According to r2SCAN meta-GGA, monoclinic iron manganese germanide Fe2MnGe (space group P2_1/m, #11) has a maximum local magnetic moment of 3.32 Bohr magnetons, a magnetisation μ_0M of 1.95 T, a magnitude of the spin polarisation P at the Fermi energy of 24 % and a min(E_non-FM) − E_FM of 41 meV per magnetic atom. Experiment gives Fe2MnGe (alloy, P63/mmc) a saturation moment per atom of 1.275 μB (10 K, SQUID magnetometry up to 5 T).

According to r²SCAN+rVV10, CsV7Cr2Sn7Sb4 (space group Cmmm) (remark: the magnetic order is undecided) has a maximum local magnetic moment of 2.60 Bohr magnetons, a magnetisation μ_0M of 0.06 T and a magnitude of the spin polarisation P at the Fermi energy of 14 %.

At the r2SCAN meta-GGA level, tetragonal Mn2RuAg intermetallic (space group I4/mmm, #139) shows a maximum local magnetic moment of 3.95 Bohr magnetons, a magnetisation μ_0M of 0.00 T, a magnitude of the spin polarisation P at the Fermi energy of 0.00 % and a min(E_non-FM) − E_FM of -91 meV per magnetic atom.

At the HSE06 hybrid DFT level, monoclinic NaYMnWO6 (space group P2_1, #4) shows a maximum local magnetic moment of 4.17 Bohr magnetons, a magnetisation μ_0M of 0.00 T and a min(E_non-FM) − E_FM of -5 meV per magnetic atom.

At the r2SCAN meta-GGA level, trigonal Co2NiGa3 intermetallic (space group P-3m1, #164) shows a maximum local magnetic moment of 0.95 Bohr magnetons, a magnetisation μ_0M of 0.31 T, a magnitude of the spin polarisation P at the Fermi energy of 17 % and a min(E_non-FM) − E_FM of 28 meV per magnetic atom.

At the r2SCAN meta-GGA level, orthorhombic cesium nickel palladium telluride CsNiPd3Te2 (space group Amm2, #38) shows a maximum local magnetic moment of 0.91 Bohr magnetons, a magnetisation μ_0M of 0.00 T, a magnitude of the spin polarisation P at the Fermi energy of 0.00 % and a min(E_non-FM) − E_FM of -58 meV per magnetic atom.

According to r2SCAN meta-GGA, FeCo2Si3 (space group P212121) (remark: the magnetic order is undecided) has a maximum local magnetic moment of 0.93 Bohr magnetons, a magnetisation μ_0M of 0.36 T, a magnitude of the spin polarisation P at the Fermi energy of 97 % and a min(E_non-FM) − E_FM of 2 meV per magnetic atom.

According to r2SCAN meta-GGA, rhombohedral Mg3Ni5Pt intermetallic (space group R-3m, #166) has a maximum local magnetic moment of 0.53 Bohr magnetons, a magnetisation μ_0M of 0.17 T, a magnitude of the spin polarisation P at the Fermi energy of 34 % and a min(E_non-FM) − E_FM of 5 meV per magnetic atom.

At the r2SCAN meta-GGA level, triclinic LiAg16Hg6RuSi8O32 (space group P1, #1) (remark: the magnetic order is undecided) shows a maximum local magnetic moment of 1.74 Bohr magnetons, a magnetisation μ_0M of 0.04 T and a min(E_non-FM) − E_FM of 0.0 meV per magnetic atom.

At the HSE06 hybrid DFT level, tetragonal lead molybdenum oxide PbMo6O12 (space group I4/m, #87) shows a maximum local magnetic moment of 0.68 Bohr magnetons, a magnetisation μ_0M of 0.00 T and a min(E_non-FM) − E_FM of -4 meV per magnetic atom.

At the r²SCAN+U level, tetragonal iron molybdenum oxide Fe2MoO6 (space group P4_2/mnm, #136) shows a maximum local magnetic moment of 3.96 Bohr magnetons, a magnetisation μ_0M of 0.00 T and a min(E_non-FM) − E_FM of -100 meV per magnetic atom.

According to r2SCAN meta-GGA, Mn3Nb8O16 (space group Cm) has a maximum local magnetic moment of 4.19 Bohr magnetons, a magnetisation μ_0M of 0.00 T, a magnitude of the spin polarisation P at the Fermi energy of 0.00 % and a min(E_non-FM) − E_FM of -12 meV per magnetic atom.

At the r²SCAN+U level, orthorhombic scandium vanadium oxide Sc2V3O6 (space group Pnma, #62) shows a maximum local magnetic moment of 2.19 Bohr magnetons, a magnetisation μ_0M of 0.00 T and a min(E_non-FM) − E_FM of -217.9 meV per magnetic atom.

According to r2SCAN meta-GGA, Mn2Fe6GeAs7 (space group Pm) has a maximum local magnetic moment of 3.06 Bohr magnetons and a min(E_non-FM) − E_FM of -54 meV per magnetic atom.

At the r²SCAN+U level, monoclinic FeVSi2O6 (space group P2_1/c, #14) shows a maximum local magnetic moment of 3.37 Bohr magnetons, a magnetisation μ_0M of 0.00 T and a min(E_non-FM) − E_FM of -75 meV per magnetic atom.

According to r²SCAN+U+rVV10, trigonal calcium nickel oxide CaNi7O14 (space group P-3, #147) has a maximum local magnetic moment of 1.59 Bohr magnetons, a magnetisation μ_0M of 0.00 T and a min(E_non-FM) − E_FM of -2 meV per magnetic atom.